According to PBE0, B2 Ga1 N2 P1 (space group Amm2, #38) has a theoretical smallest direct gap of 2.342 eV.
At the revTPSS level, Hg3PO4I (space group P213) (remark: doubtful: it includes the strain energy of another functional's geometry) shows a formation energy of -1.02 eV/atom.
According to PBEsol, tantalum nitride (TaN) (space group P63mc, #186) (remark: doubtful) has a mean Fermi velocity of 3.214 10⁵ m/s.
When Au2 Mn1 (CaC2 type, I4/mmm) at ambient pressure is measured, the ordered moment is 3 μB (for Mn). At the r2SCAN level, Au2 Mn1 (space group I4/mmm, #139) (at p = 15 GPa) shows a density of states within about 0.2 eV of the Fermi level of 0.248 states/eV per atom, a mean Fermi velocity of 10.00 10⁵ m/s, a spin polarisation near the Fermi level of 7.36 % and a largest spin moment on one atom of 3.906 μB.
According to PBEsol, Li2H6SeSO10 (space group P1) has a volume of 9.9 Å³/atom.
According to PBEsol, Co2 Mn1 Ni3 (space group C2/m, #12) has a magnetic moment of 1.39 μB/atom.
According to revPBE, SnSi3 (space group P-4m2) (+2.25% uniaxial strain along [110]) (remark: without LO-TO splitting) has a highest zone-center phonon of 429 cm-1.
According to SevenNet-l3i5 (machine-learned potential), Ag3Al (space group Fm-3m) has a formation energy of -0.04 eV/atom.
According to LDA, lanthanum aluminate (LaAlO3) (space group Imma, #74) (at p = 9 GPa) has an enthalpy relative to the Pm-3m structure of -1.40 meV/atom.
At the revPBE level, Ca2 Mn1 O6 Ti1 (space group P4/mmm, #123) (at p = 8 GPa) (remark: not the ground state) shows a largest spin moment on one atom of 2.470 μB.
At the PBE+U level, TiSiO4 (space group Cmmm) shows a theoretical band gap of 1.47 eV.
At the LDA level, MnP-type nickel monosilicide (space group Pnma, #62) (ε_biax = -0.5% in the (100) plane) shows a density of states within about 0.2 eV of the Fermi level of 0.252 states/eV per atom, an energy relative to the unstrained cell of 0.588 meV/atom and a mean in-plane stress, positive in tension of -1.747 GPa.
According to MACE-MPA-0 (machine-learned potential), F6 Mn1 Na2 (space group Fm-3m, #225) (remark: without LO-TO splitting) has a highest zone-center phonon of 591 cm-1.
According to r2SCAN, Ca1 Hf2 O5 (space group Cmcm, #63) (ε_biax = +0.75% in the (001) plane) has a lattice constant a of 3.972 Å, a lattice constant b of 10.78 Å, a lattice constant c of 10.85 Å, a density of 6.825 g/cm³, a mean distance to the nearest neighbour of 2.053 Å and a shortest distance from Hf to its first shell of neighbours of 1.975 Å.
At the PBE level, CdCu5O6 (space group P3m1) (on the lattice of MgCu5O6) (remark: doubtful) shows a magnetic moment of 0.13 μB/atom.
According to PBE, Ba2BiVO6 (space group I4/m) (remark: doubtful) has an electron effective mass of 2.14 m_e.
In experiments on unstrained Fe2S3O12 (R-3), the volume is 12.77 Å³/atom (diffraction). At the PBEsol level, rhombohedral Fe2S3O12 (ε_biax = +2% in the (0001) plane) shows a volume of 13.3 Å³/atom.
According to PBE+D3(BJ), Hf2 Se8 V1 Zr1 (space group P-3m1, #164) (+2% biaxial (0001) strain at constant perpendicular cell length) has a mean distance to the nearest neighbour of 2.647 Å, a shortest distance from Se to its first shell of neighbours of 2.560 Å and a longest distance from Se to its first shell of neighbours of 2.683 Å.
According to SevenNet-0 (machine-learned potential), Bi1 Ru1 Y1 (space group F-43m, #216) has a lowest optical phonon at the zone centre (negative if imaginary) of 120.5 cm⁻¹.
At the PBEsol level, ordered SrHf0.5Ti0.5O3 (space group P4mm, #99) (ε_biax = +1.5% in the (001) plane) shows a volume of 13.2 Å³/atom.
According to PBE, H2 Hf2 Pd1 (space group I4/mmm, #139) (ε_biax = +1.5% in the (001) plane) has a volume of 12.7 Å³/atom.
In the lab, unstrained VRu (Pm-3m) shows a volume of 13.50 Å³/atom (diffraction). At the SevenNet-l3i5 (machine-learned potential) level, B2 VRu (space group Pm-3m, #221) (ε_biax = +1% in the (001) plane) shows a volume of 13.8 Å³/atom.
According to PW91, K1 Nb2 O6 Sc1 (space group P4/mmm, #123) has a formation energy of -2.68 eV/atom.
At the PBEsol level, As2 Nb1 Sc1 (space group P-6m2, #187) (at p = 10 GPa) shows a volume of 17.3 Å³/atom.